DFT results

HSE run on willemite-II Si3N4, neutral silicon vacancy, 28-site supercell finished: computed largest gap near E_F = 3.056 eV, computed energy of the lowest unoccupied state relative to the highest occupied state = 1.453 eV, net spin magnetic moment per cell = 4 μB, largest local magnetic moment (spin contribution) = 0.526 μB [lab value: undoped Si3N4 (amorphous): band gap = 5.0 eV (stoichiometric)]
HSE run on WMoTe4 (Pmma, no. 51) finished: computed largest gap near E_F = 1.210 eV, computed energy of the lowest unoccupied state relative to the highest occupied state = 1.210 eV
r²SCAN run on YScAl4N6 (Cm, no. 8), neutral aluminum vacancy (site 2 of 2), 36-site supercell finished: computed largest gap near E_F = 1.966 eV, computed energy of the lowest unoccupied state relative to the highest occupied state = 0.633 eV
r²SCAN run on InAl3O6 (R3, no. 146), neutral aluminum vacancy (site 1 of 3), 40-site supercell finished: computed largest gap near E_F = 3.457 eV, computed energy of the lowest unoccupied state relative to the highest occupied state = 0.232 eV
r²SCAN run on NaZnP (P4/nmm, no. 129) finished: computed largest gap near E_F = 1.242 eV, computed energy of the lowest unoccupied state relative to the highest occupied state = 1.242 eV
GGA-PBEsol run on K3Ca2SbO6 (Fddd, no. 70), neutral antimony-on-calcium antisite, 24-site supercell finished: computed largest gap near E_F = 1.232 eV, computed energy of the lowest unoccupied state relative to the highest occupied state = 0.000 eV
PBE+D3 run on Al4PAs3 (Pmm2, no. 25), antimony on the arsenic site (site 2 of 2), 1/12 substitution finished: computed largest gap near E_F = 1.241 eV, computed energy of the lowest unoccupied state relative to the highest occupied state = 1.241 eV
PBEsol+U run on Sr2ZrTiO6 (I4/m, no. 87) finished: computed largest gap near E_F = 2.875 eV, computed energy of the lowest unoccupied state relative to the highest occupied state = 2.875 eV
DFT-LDA run on HfS2 (I-42d, no. 122), aluminum on the hafnium site, 25% Al-doped finished: computed largest gap near E_F = 1.769 eV, computed energy of the lowest unoccupied state relative to the highest occupied state = 0.368 eV [lab value: undoped HfS2 (CdI2-type layered hexagonal, P-3m1): band gap = 2.01 eV (single crystal, 300 K, optical absorption)]
HSE06@PBE run on WMoS2Se2 (P-6m2, no. 187), neutral molybdenum-on-tungsten antisite, 24-site supercell finished: computed largest gap near E_F = 1.104 eV, computed energy of the lowest unoccupied state relative to the highest occupied state = 1.104 eV [lab value: WMoS2Se2 (alloy, P63/mmc): optical gap = 1.74 eV (nanostructure, UV-Vis absorbance)]
B3LYP run on HfSn3O8 (P2/m, no. 10), neutral oxygen vacancy (site 4 of 4), 24-site supercell finished: computed largest gap near E_F = 2.124 eV, computed energy of the lowest unoccupied state relative to the highest occupied state = 2.124 eV
HSE06@PBE run on CaF2 (Fm-3m), Cl substituting for F, 1 in 16 finished: computed largest gap near E_F = 8.242 eV, computed energy of the lowest unoccupied state relative to the highest occupied state = 8.242 eV [lab value: undoped CaF2 (Fm-3m): band gap = 11.8 eV]
rev-vdW-DF2 run on GeSb2STe3 (R3m, no. 160) finished: computed largest gap near E_F = 0.215 eV, computed energy of the lowest unoccupied state relative to the highest occupied state = 0.215 eV
GGA-PBEsol run on CoV2O6 (C2/m, no. 12), neutral vanadium vacancy, 27-site supercell finished: computed largest gap near E_F = 0.205 eV, computed energy of the lowest unoccupied state relative to the highest occupied state = 0.205 eV
HSE06@PBE run on chalcopyrite AgGaSe2, sulfur on the selenium site, 1/20 substitution finished: computed largest gap near E_F = 1.452 eV, computed energy of the lowest unoccupied state relative to the highest occupied state = 1.452 eV [lab value: undoped AgGaSe2 (I-42d): band gap = 1.8 eV]
GGA-PBE run on GeSb2Te4, neutral Te-on-Sb antisite (site 2 of 2) in a sheet, 28-atom cell finished: computed largest gap near E_F = 0.245 eV, computed energy of the lowest unoccupied state relative to the highest occupied state = 0.000 eV